Computed values

In experiments on unstrained C18H12N4 (P-1), the volume is 11.19 Å³/atom (295 K, diffraction). Calculations on C18H12N4 in #2 (+3% biaxial strain in the (001) plane) with r2SCAN+D3(BJ) yield a volume of 10.8 Å³/atom.

Calculations on Pd3Al in #194 with GGA-PBEsol yield a volume of 14.3 Å³/atom.

With r²SCAN, we obtain for BaSrTiRuO6 in #216 a volume of 12.4 Å³/atom.

Calculations on CdAl2C in P63/mmc with rMS-RPBEl yield a volume of 14.6 Å³/atom.

In experiments on NbS (P-6m2), the volume is 15.55 Å³/atom (diffraction). With HISS, we obtain for NbS (niobium(II) sulfide) in #187 a volume of 15.1 Å³/atom.

With vdW-DF, we obtain for InAl4P2As3 in #44 a volume of 24.6 Å³/atom.

With GGA-PBEsol, we obtain for Pt2AgNiSi4 in #6 a volume of 14.5 Å³/atom.

With GGA-PBEsol, we obtain for Ba2InBiO6 in #123 (P4/mmm order with 67% unlike pairs) a volume of 15.1 Å³/atom.